Calculated properties

## AsGe<sub>3</sub>Sb<sub>2</sub>Ti<sub>3</sub> in P4/nmm
r2SCAN results
bulk modulus B<sub>0</sub>: 113 GPa

## O<sub>3</sub>Se in R-3
r2SCAN+rVV10 results
volumetric mass density: 4.58 g/cc
decomposition energy ΔE<sub>d</sub> (compound minus competing phases): 157 meV per atom
cohesive energy: 3.24 eV per atom
lab value: O3Se (P-421c): density = 3.44 g/cm³

## GdMoO<sub>16</sub>Zr<sub>6</sub> in I422
r2SCAN results
remark: the magnetic order is undecided
site magnetic moment (max.): 6.88 μ_B
μ_0M_s: 0.34 T
energetic preference for ferromagnetism over the lowest-lying alternative ordering: -2 meV per magnetic atom

## CaN<sub>2</sub>Ta<sub>2</sub> in R-3m
r2SCAN results
magnetic moment per atom: 0.00 μ_B/atom

## In<sub>3</sub>SbSe<sub>3</sub> in Pm
r2SCAN+rVV10 results
magnetic moment per atom: 0.00 μ_B/atom

## Bi3B5O12 in Pnma
r2SCAN+rVV10 results
self-trapped hole (STH) binding energy: 0.63 eV
hole polaron level depth (ε<sub>pol</sub> − E<sub>VBM</sub>): 2.06 eV

## Ni8AuSn4Te8 in P63/mmc, (0001) surface
learned potential, on a structure that it relaxed and DFT didn't results
adsorption energy of COOH predicted by a machine-learned interatomic potential on its own optimized structure, with no DFT optimization: -0.21 eV
adsorption energy of HCOO predicted by a machine-learned interatomic potential on its own optimized structure, with no DFT optimization: -0.20 eV
MLIP adsorption energy difference (COOH minus HCOO) on an MLIP-relaxed structure without DFT relaxation: -0.02 eV

## In6S7 in P21/m, (10-2) surface
r2SCAN results
surface energy σ: 0.28 J/m^2

## LiSbSeS in Pnma
r2SCAN+rVV10 results
bulk modulus B<sub>0</sub>: 34 GPa

## Ga<sub>2</sub>InN<sub>3</sub>(110) surface in Cmc2<sub>1</sub>
r2SCAN results
surface energy σ: 1.77 J/m^2

## La<sub>2</sub>O<sub>6</sub>W in P-3
r2SCAN+U results
average volume per atom: 13.7 Å³/atom
lab value: La2O6W (Pmn21): volume = 15.04 Å³/atom (298 K, diffraction)

## Li2CaSiO4 in I-42m
HSE06 results
calculated minimum direct band gap: 7.72 eV